K2 Nb1 O6 Ta1 (P4mm) ((001) biaxial strain, ε = +2%) was studied in HSE06@PBE, where its calculated energy gap equals 3.34 eV. In experiments on unstrained KTa0.5Nb0.5O3 (alloy), the band gap is 3.6 eV.

Ga1 In1 O6 Sc2 (R3) (uniaxial strain ∥ [11̄00]: -1.5%) was studied in HSE03, where its calculated energy gap equals 4.72 eV.

O8 Si3 Ti1 (P3m1) (uniaxial strain ∥ [11̄00]: +2.4%) was studied in hybrid DFT (HSE06), where its calculated energy gap equals 6.03 eV.

C4 Si3 Ta1 (Pm) was studied in AM05, where its calculated energy gap equals 0.00 eV.

nickel germanide (NiGe) (Pnma) (at the lattice parameters of RhGe) was studied in DFT-PBEsol, where its calculated energy gap equals 0.00 eV.

wurtzite gallium phosphide (P6₃mc) was studied in HSE06@PBE, where its calculated energy gap equals 2.16 eV. When GaP (P63mc) is measured, the band gap is 2.19 eV (nanostructure, film, 10 K, photoluminescence excitation).

C5 Nb1 Ta4 (R3̄m) ((0001) biaxial strain, ε = +3%) was studied in DFT (LDA), where its calculated energy gap equals 0.00 eV.

Within DFT-PBEsol, lutetium tantalate (LuTaO₄) (P4̄m2) (external pressure of 2.5 GPa) (remark: doubtful) is found to have a calculated energy gap of 2.39 eV.

Within DFT (r2SCAN), K2 O6 W1 Zr1 (P4/mmm) (external pressure of 12 GPa) is found to have a calculated energy gap of 0.00 eV.

Within TASK, Ga2 In1 O6 Y1 (R3) ((101̄0) biaxial strain, ε = +1%) is found to have a calculated energy gap of 3.57 eV.

Within DFT (r2SCAN), Cd1 Pb3 Se4 (C2/m) ((100) biaxial strain, ε = +3%) is found to have a calculated energy gap of 0.96 eV.

Within TPSS, Hf2 N5 Nb1 Ti2 (R3m) is found to have a calculated energy gap of 0.00 eV.

rutile chromium dioxide (-2.4% biaxial strain in (110), no Poisson relaxation) was studied in DFT-PBE, where its calculated energy gap equals 0.00 eV.

Within DFT (r2SCAN), Ag1 Au2 Sn2 (P3m1) is found to have a calculated energy gap of 0.00 eV.

Within PBEsol0, HfZrO4 (P21/m) is found to have a calculated energy gap of 6.61 eV.

Within GW (G0W0 from LDA), zinc-blende ZnS (F-43m) (+2% biaxial strain in the (001) plane, other dimensions held) is found to have a calculated energy gap of 3.14 eV. When unstrained ZnS (β, F-43m) is measured, the band gap is 3.6 eV (0 K).

Within WC, Cr1 N6 Nb3 Ti2 (P3m1) (uniaxial strain ∥ [112̄0]: +1%) is found to have a calculated energy gap of 0.00 eV.

Within DFT (LDA), MoSTe (R3m) is found to have a calculated energy gap of 0.28 eV.

Within DFT-PBEsol, As4 K3 Li6 Na3 (Cm) is found to have a calculated energy gap of 0.61 eV.

Within DFT (LDA), Zr2WTiSi4 (Pm) (-2.4% uniaxial strain along [100], other dimensions held) is found to have a calculated energy gap of 0.00 eV.

Al2 Ga3 Sb5 (C2) was studied in TPSS, where its calculated energy gap equals 0.74 eV. Measurements on Al0.4Ga0.6Sb (alloy, F-43m) find a band gap of 1.16 eV (300 K, cast ingot, p-type 8.6e17 to 2.8e18 cm-3, optical).

Ir1 Pd1 Si2 (Pmn2₁) ((001) biaxial strain, ε = +3%) was studied in DFT (r2SCAN), where its calculated energy gap equals 0.00 eV.

Within DFT-PBE, C5 Hf1 Ta3 W1 (Imm2) is found to have a calculated energy gap of 0.00 eV.

Within PBE+D4, BN (F-43m) (-1% biaxial strain in the (001) plane) is found to have a calculated energy gap of 4.35 eV. In experiments on unstrained BN (cubic, F-43m), the band gap is 6.1 eV (single crystal, indirect, absorption onset, reflectance and transmittance).